First-principles data

Al4 Au1 Cu1 [I422], (100) surface, 12.3 Å thick film by PBE+D3 => calculated energy gap 0.00 eV
Cd1 Se2 Zn1 [Cm], (010) surface, 8.3 Å thick film by DFT-HSE06 => calculated energy gap 2.77 eV [observed: bulk Cd1 Se2 Zn1 (alloy, F-43m): band gap 2.1 eV (experimental value quoted from Adachi's 2009 compilation)]
Bi1 In1 Se2 Te1 [R3m], 2D form, 1-layer-thick film by PBE+D3(BJ) => average nearest-neighbor distance 2.848 Å, thickness t measured between outermost atomic centres 7.017 Å, a 4.130 Å
AgCu2Sn [P21/m] by PET-OMAD-S (machine-learned potential) (remark: without LO-TO splitting) => highest optical phonon frequency at Γ 193 cm-1
Pt1 Rh1 [P4/mmm] by MACE-MPA-0 (machine-learned potential) => volume per atom 14.9 Å³/atom
As1 Ba1 Ni2 P1 [I4mm], (100) surface, 5.9 Å thick film by DFT-PBEsol => electron work function 3.37 eV
Ge1 Mg1 O2 [P21/m] by PW91 (remark: doubtful: it includes the strain energy of another functional's geometry) => formation enthalpy -1.78 eV per atom
Mo1 Si4 W1 [C2/m], V_{Mo}⁰ center, supercell size: 36 atoms, reference: pure elements by DFT-PBEsol => ΔE_f 3.87 eV
alpha-silicon nitride [P31c], C_{N} center (site 2 of 4), 1 out of 16 by DFT-PBEsol => a 7.865 Å, c 5.570 Å, avg. dopant–NN distance (3 neighbors) 1.815 Å, volumetric strain based on volume per atom 1.147 %
Be1 Cd2 Mg2 Te5 [Cm], S_{Te} center (site 3 of 5), 1 out of 15 by PET-MAD-S 1.6 (machine-learned potential) => ΔE_sub -0.89 eV
2H-gallium antimonide, (11-20) surface, 10.8 Å thick film by r2SCAN+D4 => surface energy per unit area 0.59 J/m2
Pt1 S4 Sn1 [C2/m] by DFT (LDA) => average electron effective mass 0.42 m_e
Si7 Sn1 [P-43m] by HSE06@PBE => calculated widest gap in the density of states around E_F 0.721 eV, calculated energy of the lowest unoccupied state relative to the highest occupied state 0.721 eV
SiO2 (silica), (001) surface slab, thickness ~8 Å, Hf replacing the outermost Si atoms by DFT-PBE => ionization potential 2.52 eV
Co [Fm-3m] by DFT-PBEsol => electronic density of states near the Fermi level (within about 0.4 eV) 1.141 states/eV per atom, spin polarization around the Fermi energy -61.41 %, VRH shear modulus G 110.0 GPa, aggregate Young's modulus Y (VRH) 285.0 GPa, elastic stiffness c11 317.5 GPa, elastic stiffness c12 189.3 GPa [observed: Young's modulus 199.7 GPa (β (fcc), 298 K), C11 225 GPa (298 K), C12 160 GPa (298 K); Co (P63/mmc): shear modulus 75 GPa]
Al7 Cu1 [R-3m], Al_{Cu}⁰ center, Al-rich case, periodic cell with 32 atoms by DFT-PBE => ΔE_f 0.04 eV
θ-tantalum nitride [P-6m2], (11-20) surface, 4.4 Å thick film by WC => electronic density of states near the Fermi level (within about 0.2 eV) 1.055 states/eV per atom
ilmenite-type zinc metagermanate [R-3], (11-20) surface, 7.5 Å thick film by DFT-r2SCAN => calculated direct band gap 2.591 eV
Ge2 O6 Sn1 [C2] by vdW-DF => volume per atom 15.6 Å³/atom
PtTe2 [P-3m1], (11-20) surface, 6.1 Å film by DFT-PBE => surface energy per unit area 0.61 J/m2
Au1 Co1 H4 O4 [P-1], 2D form, 2 layers thick by rVV10 => ionization potential 3.62 eV
HfVSe4 [P21/c] by DFT-PBEsol => shortest interatomic distance 2.454 Å
alpha-germanium selenide, 2D form, 3 layers thick by DFT-PBE => calculated energy gap 0.90 eV [observed: GeSe (Pnma): band gap 1.26 eV (nanostructure, 4 layers, diffuse reflectance)]
Cl6 Cs1 K1 Te1 [F-43m], V_{Cl}⁰ center, supercell of 36 atoms by DFT (LDA) => largest local magnetic moment (spin contribution) 0.619 μ_B